Calculated properties

Crystal & Symmetry & measured & Functional & Calculated bandgap energy [eV] \\
\hline
ilmenite-type SnTiO$_{3}$ & - & band gap = 1.82 eV (powder, diffuse reflectance) & HSE06+D3 & 1.71 \\
α-CsCl & - & band gap = 8.0 eV & DD-RSH-CAM with spin-orbit coupling & 8.56 \\
NaCeNTe & P4/nmm & - & DFT-HSE06 & 1.45 \\
MoNa$_{2}$O$_{4}$ & I-42d, tetragonal & MoNa2O4 (Fd-3m): optical gap = 4.57 eV (absorption edge from [F(R)hv]^2 plot, UV-Vis diffuse reflectance) & DD-r²SCANH with spin-orbit coupling & 8.55 \\
AlGa$_{3}$O$_{6}$ & Cm, monoclinic & Al0.5Ga1.5O3 (alloy, monoclinic beta, C2/m): band gap = 5.15 eV (film, XPS energy loss onset) & DFT-HSE06 & 4.57 \\
Th$_{3}$LaN$_{5}$ & P3m1, trigonal & - & DFT-HSE06 & 1.92 \\
ScOF & Pbca, orthorhombic & - & DD-r²SCANH & 7.93 \\
VFeAs2 (vanadium iron arsenide) & P21/m & - & DFT-r2SCAN & 0.00 \\